Calculated properties

With optB86b-vdW, we obtain for Al2CuPSe2 (space group I-4m2) (remark: doubtful: it includes the strain energy of another functional's geometry) a formation energy of -0.6 eV/atom.
With PET-OMAD-S+D3(BJ) (machine-learned potential), we obtain for BiS6Sb3 (space group Cm) a volume of 23 Å³/atom.
With r2SCAN, we obtain for vuorelainenite (MnO4V2) (on the lattice of ZnV2O4) a mean distance to the nearest neighbour of 1.985 Å and a mean distance from the Mn site to its 4 nearest neighbours of 1.977 Å.
With r2SCAN, we obtain for the cadmium lead telluride CdPbTe2 (space group R3m) a density of 5.865 g/cm³, a mean distance to the nearest neighbour of 2.935 Å, a lattice constant a of 4.644 Å, a lattice constant c of 52.29 Å and a mean distance from the Pb site to its 4 nearest neighbours of 3.163 Å.
Calculations on AtCl3 (space group Cmc2_1) (+3.6% shear strain between [100] and [001]) with M05 yield a calculated band gap of 3.3 eV.
Calculations on GeNZn3 (space group Pm-3m) with AM05 yield a density of states within about 0.2 eV of the Fermi level of 0.427 states/eV per atom.
With PBEsol+DMFT, we obtain for the cobalt nickel indium antimonide CoNi2InSb (space group P3m1) a largest lasting moment of a d shell in the paramagnet of 0.399 μB, a largest instantaneous moment of a d shell of 1.439 μB and a mass enhancement of the quasiparticles of 1.585.
Calculations on NaBa2TlI6 (space group R3) with r2SCAN+D4 yield a volume of 48 Å³/atom.
With PET-MAD-S 1.6 (machine-learned potential), we obtain for the calcium zirconium phosphide CaZrP (space group P4/nmm) a formation energy of -1.1 eV/atom.
Measurements on unstrained FeSi2 (P4/mmm) find a volume of 12.88 Å³/atom (diffraction). Calculations on FeSi2 (space group P4/mmm) (+2% uniaxial strain along [001]) with PBEsol yield a volume of 12 Å³/atom.
With PET-OMat-S (machine-learned potential), we obtain for Mg4SSe2Te (space group P-4m2) (+0.8% uniaxial strain along [110]) a volume of 28 Å³/atom.
With HSE06, we obtain for O4PRb2Tl (space group I-42m) (remark: without LO-TO splitting) a highest zone-center phonon of 991 cm-1.
With TPSS, we obtain for MgZrCuAg (space group F-43m) (on the lattice of MgZrAuAg) a density of states within about 0.2 eV of the Fermi level of 0.529 states/eV per atom and a mean Fermi velocity of 4.388 10⁵ m/s.
Calculations on the gold mercury aluminum sulfide AuHg2AlS4 (space group I-42m) with PBEsol yield a lowest optical phonon at the zone centre (negative if imaginary) of 11.91 cm⁻¹.
With PBEsol, we obtain for the gold tin antimonide Au2SnSb (space group R-3m) (+1.5% biaxial strain in the (11-20) plane, other dimensions held) (remark: without LO-TO splitting) a highest zone-center phonon of 113 cm-1.
With PET-OMat-S (machine-learned potential), we obtain for TiNbMo2 intermetallic (space group Pm) a lowest optical phonon at the zone centre (negative if imaginary) of 156.3 cm⁻¹.
Calculations on Ca6AgAuSn4 intermetallic (space group I4/mmm) with SOGGA yield a density of states within about 0.4 eV of the Fermi level of 0.457 states/eV per atom.
With DD-r2SCANH, we obtain for the rubidium gold bromide Rb3AuBr2 (space group Immm) (on the lattice of Rb3AuI2) a calculated band gap of 5.1 eV.
Calculations on the titanium carbide Ti2C (space group Pbcn) with HSE06 yield a calculated band gap of 0.0 eV.
With r2SCAN, we obtain for Au2CoO2S2Sr2 (space group I4/mmm) a calculated band gap of 0.0 eV.
With r2SCAN, we obtain for C3Ge2Si4Ta (space group Cm) a formation energy of 0.3 eV/atom.
Calculations on Al3As2GaP2 (space group Amm2) (+0.8% uniaxial strain along [100]) with r2SCAN+D3(BJ) yield a lowest optical phonon at the zone centre (negative if imaginary) of 80.92 cm⁻¹, a mean electronic relative permittivity of 8.339 and a long-wavelength refractive index (mean over directions) of 2.888.
With PET-MAD-S 1.6 (machine-learned potential), we obtain for the rubidium strontium tin telluride Rb2SrSnTe4 (space group I-42m) an elastic constant C44 of 3.13 GPa and a Poisson's ratio (Hill average) of 0.339.
Calculations on the hafnium platinum selenide Hf2PtSe6 (space group R-3) (on the lattice of Hf2ZrSe6) with HSE06+D3(BJ) yield a calculated smallest direct gap of 1.646 eV.